{"formula": "GeSi3", "sg": "P-4m2", "xc": "GGA-PBE", "elastic modulus C33 [GPa]": 141.1, "elastic modulus C44 [GPa]": 70.73}
{"formula": "CdCl2-type nickelous chloride", "case": "-3% biaxial strain in the (0001) plane", "xc": "vdW-DF-C09", "net magnetic moment μ [μB per atom]": 0.67}
{"formula": "CaZn2PSb", "sg": "P3m1", "xc": "r²SCAN+rVV10", "mean density of states in a window of roughly ±0.2 eV centred on EF [states/eV per atom]": 0.021}
{"formula": "SnSi5C2Ge4", "sg": "Cm", "xc": "LDA", "atomic volume [Å³/atom]": 17.5}
{"formula": "InBC", "sg": "P-6m2", "xc": "r²SCAN", "ΔHf [eV/atom]": 0.37}
{"formula": "Rb3MnO3", "sg": "P21/c", "xc": "PBE+U", "a-axis length [angstrom]": 7.034, "b [angstrom]": 12.05, "c-axis lattice parameter [angstrom]": 7.182, "interaxial angle β in the conventional cell [deg]": 98.80, "observed": "a = 6.924, b = 11.765, c = 7.066 Å (single crystal, single-crystal X-ray diffraction, on the paper's own axes)"}
{"formula": "Al4PSb3", "sg": "Pmm2", "case": "+2% biaxial strain in the (001) plane", "xc": "GW (G₀W₀@PBE)", "computed lowest direct band-gap energy E_dir [eV]": 1.140}
{"formula": "CdZn3S2Se2", "sg": "R3m", "xc": "GGA-PBEsol", "elastic modulus C13 [GPa]": 42.59, "elastic modulus C33 [GPa]": 121.3, "elastic modulus C44 [GPa]": 22.08, "Poisson's ratio (Hill)": 0.327, "polycrystalline longitudinal elastic wave velocity vl [km s⁻¹]": 4.504, "vt (polycrystal) [km s⁻¹]": 2.283}
{"formula": "TaMoS2Se2", "case": "sheet", "xc": "MS2", "mean density of states in a window of roughly ±0.2 eV centred on EF [states/eV per atom]": 0.464}
{"formula": "MgZnSSe", "sg": "P4/mmm", "xc": "GGA-PBEsol", "ΔHf [eV/atom]": -0.92}
{"formula": "LaCuS2", "sg": "P21/c", "case": "at 16 GPa", "xc": "GGA-PBEsol", "computed band-gap energy [eV]": 0.86}
{"formula": "AuAl5S8", "sg": "F-43m", "xc": "PBE0", "computed lowest direct band-gap energy E_dir [eV]": 2.803}
{"formula": "hcp Ru", "sg": "P63/mmc", "xc": "GGA-PBEsol", "atomic volume [Å³/atom]": 13.2, "observed": "volume = 13.55 Å³/atom (diffraction)"}
{"formula": "WRe", "sg": "Pm-3m", "case": "at 16 GPa", "xc": "GGA-PBE", "remark": "without LO-TO splitting", "maximum zone-center phonon frequency (no LO-TO splitting) [1/cm]": 108}
{"formula": "ZrTi3O8", "sg": "Cm", "xc": "GGA-PBE", "remark": "doubtful", "CBM effective mass [m_0]": 2.26}
{"formula": "Mo2SSe3", "sg": "P3m1", "xc": "PET-OMat-S (machine-learned potential)", "remark": "doubtful: it includes the strain energy of another functional's geometry", "ΔHf [eV/atom]": -0.70}
{"formula": "D019 Fe3Ge", "sg": "P63/mmc", "xc": "optB86b-vdW", "net magnetic moment μ [μB per atom]": 1.54, "observed": "saturation moment per atom = 1.65 μB (hexagonal D0_19 (ε), 0 K)"}
{"formula": "GaAlP2", "sg": "P3m1", "case": "+2% uniaxial strain along [1-100], other dimensions held", "xc": "r²SCAN", "total energy per atom referenced to zero strain [meV per atom]": 4.158, "stress along the uniaxial loading direction (positive for tension) [GPa]": 3.220}
{"formula": "Pb7S4Se3", "sg": "R3m", "xc": "GGA-PBE", "relative energy vs. the R-3m ordering with 29% heteroatomic pairs [meV per atom]": 0.002}
{"formula": "AlGa2N3", "sg": "Cmcm", "xc": "LDA", "hole effective mass (harmonic mean over directions) [m_0]": 0.428}
{"formula": "PbZnSe2", "sg": "R3m", "xc": "rev-vdW-DF2", "computed band-gap energy [eV]": 0.68}
{"formula": "Mg2Zn3O5", "sg": "C2/m", "case": "+1.5% shear strain between [010] and [100]", "xc": "GGA-PBE", "total energy per atom referenced to zero strain [meV per atom]": 0.719, "stress in shear [GPa]": 1.545}
{"formula": "Ag4Bi", "sg": "Ccce", "xc": "GGA-PBEsol", "ΔHf [eV/atom]": 0.16}
{"formula": "Si2CGe", "sg": "P-4m2", "xc": "PBE+D3(BJ)", "atomic volume [Å³/atom]": 14.9}